Crystal, Space group, System, Method, Remark, Result, expt.
SnZnBa₆O₂, Amm2, (0 1 1)-oriented surface, DFT-r2SCAN, "on the first side of (011), N next to Ba, H to O", dissociative chemisorption energy of NH₃ with fragments on neighbouring sites at the r²SCAN level -0.46 eV, -
Sc4Hg2C3, P-3m1, (0001) surface, DFT-r2SCAN, -, vacuum work function 3.54 eV, -
AlW₂B₂, Pmmn, "neutral aluminum vacancy, Al-rich conditions", DFT-r2SCAN, -, formation energy E_f 0.39 eV, -
ZrIn₂N₂, P3̄m1, -, DFT-HSE06, -, calculated energy gap 0.00 eV, -
LaSrLiTeO₆, Pc, oxygen vacancy, the study of a defect in HSE06 (with r2SCAN's lattice and size correction), -, EC − ED (HSE06) 3.08 eV; HSE06 energy separation between the deepest anion vacancy level and the nearer band edge 2.48 eV, -
Co2Ni2Cu5C, P3m1, -, DFT-r2SCAN, -, V/N 10.9 Å^3/atom, -
GdLi₁₅CO₇, Cm, -, DFT-r2SCAN, the magnetic order is undecided, net magnetization 0.29 μB per atom, -
Ac₄SbSi₂O₈Cl, P2₁/m, -, r2SCAN+rVV10, -, D_calc 7.32 g/cc; E_coh 6.55 eV atom⁻¹, -
SnGaTi₂C, R3m, compare: mixture, RPBE against the same mixture relaxed again, -, RPBE formation energy with respect to the mixture of competing phases 54 meV per atom, -
Mo₈GdCa₇Sr₈Ba₈O₄₇N, P1, -, DFT-r2SCAN, -, ΔEf -2.90 eV atom⁻¹, -
CdTe (cadmium telluride), -, -, DFT-HSE06, -, calculated energy gap 1.51 eV, band gap 1.56 eV (bulk)
Ag6PtF12, R-3, -, DFT-r2SCAN, -, elastic shear modulus 10 GPa; E 30 GPa, -
Ac₂FrSbTe₂, P3̄m1, -, r2SCAN+D4, -, V/N 44.0 Å^3/atom, -
Bi₂Rh, P1̄, -, r2SCAN+rVV10, -, V/N 25.5 Å^3/atom, Bi2Rh (P21/c): volume 24.14 Å³/atom (diffraction)
Mg₃V₂O₈ (magnesium orthovanadate), Cmce, (1 2 0)-oriented surface, DFT-r2SCAN, -, surface energy 1.13 J/m2, -
ZnBa₂P₂, Ibam, -, DFT-r2SCAN, -, ΔEf -1.11 eV atom⁻¹, -
Hg₆SiSe₈, P4̄2m, -, r2SCAN+rVV10, -, bulk modulus 43 GPa, -
Na₂₁Sr₂O(CN₂)₁₁(NH₂), P1, -, r2SCAN+rVV10, -, ΔEf -0.67 eV atom⁻¹, -
CdZn7P16, C2, -, DFT-r2SCAN, -, calculated energy gap 1.55 eV, -
InSi24Sb8, P-3m1, -, DFT-r2SCAN, -, mean surface energy of the equilibrium morphology 0.18 J/m2; area fraction of the dominant facet family in the Wulff shape 82 %; flatness of the equilibrium crystal habit 8.71; elongation of the Wulff shape 1; Wulff shape sphericity Ψ 0.47, -
Hf3Ti3C5O, Cm, (10-1) surface, DFT-r2SCAN, -, surface energy 1.71 J/m2, -
SrGa₂O₄ (strontium gallate), I4̄, -, DFT-HSE06, -, calculated energy gap 4.85 eV, SrGa2O4 (phase not stated): optical gap 4.7 eV (optical absorption)
Sn₅Tl₄S₁₂, P1̄, -, DFT-HSE06, -, calculated energy gap 2.08 eV, band gap 1.51 eV
Rh₃FeBaAs₃, Cmme, -, DFT-r2SCAN, -, ΔEf -0.65 eV atom⁻¹, -